Simulation summary

Calculations on TaNbCo3Cu (No. 160) with HSE06 yield a cell volume per atom of 12.6 A^3/atom.

Calculations on VRu2Ga (No. 225) with LDA yield a cell volume per atom of 12.9 A^3/atom.

With HSE06, we obtain for BiGaF6 (No. 148) (-0.5% biaxial strain in the (11-20) plane) a cell volume per atom of 16.3 A^3/atom.

With r²SCAN+D3(BJ)-ATM, we obtain for YZrLi2 (Fm-3m) a cell volume per atom of 21.9 A^3/atom.

Calculations on ordered Hf0.5Zr0.5S1.5Te0.5 (No. 8) (+0.75% biaxial strain in the (100) plane) with r²SCAN+D3(BJ) yield a cell volume per atom of 25.5 A^3/atom.

Calculations on In3NAs2 (No. 156) with r²SCAN yield a cell volume per atom of 23.9 A^3/atom.

With PET-OMat-S (machine-learned potential), we obtain for V3FeO6 (No. 146) a cell volume per atom of 10.7 A^3/atom.

Calculations on Mg3Te2S (Cc) (-1.5% biaxial strain in the (001) plane) with PBEsol yield a cell volume per atom of 28.7 A^3/atom.

With r²SCAN, we obtain for CaCdF4 (No. 123) a cell volume per atom of 13.3 A^3/atom.

Calculations on Pt2CuGa (No. 139) with r²SCAN yield a cell volume per atom of 13.9 A^3/atom.

With HSE06, we obtain for YRh2Ga2C (No. 69) a cell volume per atom of 16.8 A^3/atom.

Experimentally, unstrained InS (Pnnm) has a volume of 23.29 Å³/atom (diffraction). With PET-OMat-S (machine-learned potential), we obtain for InS (No. 58) (-0.5% biaxial strain in the (100) plane) a cell volume per atom of 26.9 A^3/atom.